Calculated properties

## AgYBaTe3 [Cmcm]
optB86b-vdW results
volume: 31.6 Å³ per atom
experiment: volume 31.42 Å³/atom (diffraction)

## VMgBrCl3 [P2/m]
r²SCAN+U results
volume: 24.4 Å³ per atom

## CdGa4Sb4Te [Cm]
r²SCAN+rVV10 results
volume: 29.6 Å³ per atom

## D022 HfGa3 [I4/mmm]
PBE results
volume: 17.3 Å³ per atom
experiment: volume 17.01 Å³/atom (diffraction)

## SnPtTe [Pca2_1]
r2SCAN results
volume: 23.4 Å³ per atom

## CuTlCs2F6 [Fm-3m]
HSE06 results
volume: 19.2 Å³ per atom

## PtInI7 [P-1], no spin
r²SCAN+rVV10 results
volume: 39.2 Å³ per atom

## HgRb2O2 [I4/mmm]
PBE results
volume: 25.8 Å³ per atom
experiment: volume 24.20 Å³/atom (diffraction)

## MoVKF6 [P4_2/mmc]
r²SCAN+U results
volume: 15.7 Å³ per atom

## UBN [Cmcm]
PBE results
volume: 11.6 Å³ per atom
experiment: volume 11.75 Å³/atom (diffraction)

## CaPdSn2 [Cmcm]
r2SCAN results
volume: 23.2 Å³ per atom

## Te [Cmmm]
PBE results
volume: 32.4 Å³ per atom
experiment: Te (P3121): volume 33.99 Å³/atom (diffraction)

## Eu3Ca2Br4F6 [I4mm]
r²SCAN+rVV10 results
volume: 19.1 Å³ per atom

## BiCaO2I [P2_1/m]
r²SCAN+rVV10 results
volume: 22.7 Å³ per atom

## Co4CaO5 [Pnnm]
r²SCAN+U results
volume: 12.8 Å³ per atom

## CuCaO2 [Cmcm]
r2SCAN results
volume: 12.5 Å³ per atom

## Pt3Hf2 [I4/mmm]
r2SCAN results
volume: 17.6 Å³ per atom

## TiBeN2 [P3m1]
r²SCANh results
volume: 8.8 Å³ per atom

## Ni3Rb2Se4 [Fddd]
r2SCAN results
volume: 24.9 Å³ per atom

## Zr2CuAgF11 [Cmmm]
r2SCAN results
volume: 15.2 Å³ per atom

## LiB3O4F2 [P-4]
rev-vdW-DF2 results
volume: 10.6 Å³ per atom

## LiPd2F5 [I41/amd]
r2SCAN results
volume: 15.0 Å³ per atom

## Co6Ba4O13 [I-43m]
r²SCAN+U results
volume: 18.2 Å³ per atom

## Cs3K3Gd2Cl12 [P1]
r²SCAN+rVV10 results
volume: 33.3 Å³ per atom

## Ga3RuY2 [R-3m]
r2SCAN results
volume: 18.5 Å³ per atom

## Li5Te2I [R3m]
HSEsol results
volume: 24.4 Å³ per atom

## HfRbFrF6 [Cm]
PBEsol results
volume: 24.6 Å³ per atom

## BeCaO2 [I-42d]
r2SCAN results
volume: 10.1 Å³ per atom

## InMg2LiS4 [I-4]
r²SCAN+rVV10 results
volume: 22.5 Å³ per atom

## CsClO4 [P-43m]
HSE06 results
volume: 22.5 Å³ per atom
experiment: CsClO4 (F-43m): volume 21.01 Å³/atom (diffraction)

## Ag2BaGeS4 [I-42m]
r2SCAN results
volume: 23.7 Å³ per atom
experiment: volume 23.36 Å³/atom (diffraction)

## CoCs2SiO5 [R3m]
r²SCAN+U results
volume: 22.1 Å³ per atom